| crystal | symmetry | system | theory | remark | result | measured |
|---|---|---|---|---|---|---|
| gallium aluminum oxide GaAlO3 | Cm | -0.8% (001) biaxial strain | PBE | - | calculated smallest direct gap 3.207 eV | GaAlO3 (alloy, R-3c): band gap = 6.45 eV (film, XPS energy-loss onset) |
| cubic Laves phase HfZn2 | - | - | PET-OMat-S (machine-learned potential) | - | formation energy -0.22 eV per atom | - |
| Si3Ge2Sn | P3m1 | +1% biaxial strain in the (0001) plane, other dimensions held | LDA | - | lowest optical phonon at the zone centre (negative if imaginary) 59.97 cm⁻¹ | - |
| InGaAl2P4 | P-42m | - | PBE | without LO-TO splitting | highest zone-center phonon 410 cm⁻¹ | - |